DFT results

formula	symmetry	functional	result	observed
YIr2BeB2	Cmmm	r²SCAN	formation energy -0.56 eV per atom	-
KTlBr4	I41/a, No. 88	PBE	formation energy -0.94 eV per atom	-
CsBaAsP6	P21/m, No. 11	PBEsol	volume 30.8 Å³ per atom	-
Na3Mn2Co2P4	I4mm, No. 107	r²SCAN	formation energy -0.56 eV per atom	-
FeB-type YPt	-	PBEsol	formation energy -1.23 eV per atom	formation enthalpy = -208 kJ/mol, or -1.078 eV/atom (powder, direct synthesis calorimetry at 1473 K)
Ba4Bi2O	I4/mmm, No. 139	HSE06	theoretical least direct gap 1.09 eV	-
LiTl4Cl5	P4/m, No. 83	r2SCAN+rVV10	magnetic moment 0.00 μB per atom	-
LiCrGeS4	Imma, No. 74	r²SCAN	volume 17.8 Å³ per atom	-